Simulation summary

compound	space group	method	remark	formation energy [eV/atom]	measured
MnNi₂Al	Fm3̄m	PBEsol	-	-0.4	MnNi2Al (alloy, Pm-3m): formation enthalpy = -128 kJ/mol, or -0.3317 eV/atom (high-temperature direct reaction calorimetry)
La2CCl	R-3m	HSE06	-	-1.2	-
Pd₂PtIn₃	P3̄m1	RPA@r²SCAN	-	-0.6	-
BaMgSF₂	P4mm	PBEsol	-	-2.9	-
AgGaSe2O8	C2/m	r2SCAN	-	-0.9	-
RhCuGa₂	I4̄m2	r2SCAN	-	-0.4	-
B₃GaN₄	P3m1	r2SCAN	-	-0.8	-
LaYLuAlO₆	R3	r²SCAN+D3(BJ)	doubtful: it includes the strain energy of another functional's geometry	-3.7	-
TaNb₂	Cmmm	PET-MAD-S 1.6 (machine-learned potential)	-	0.0	-
In₃Ga₂B₂As₇	R3m	r2SCAN	-	-0.1	-
TaAg2In	F-43m	rMS-RPBEl	-	0.4	-
BeZnSnPbSb4	I-4	PET-OMat-S (machine-learned potential)	-	0.0	-
LiAuGe₂	P6̄m2	LDA	-	0.6	-
Cd₂YSbO₆	R3	PBEsol	-	-1.9	-
SnGe₂SiS₈	P4̄	PET-OMat-S (machine-learned potential)	-	-0.4	-
NiBiIn₄	P4/mmm	BEEF-vdW	-	0.0	-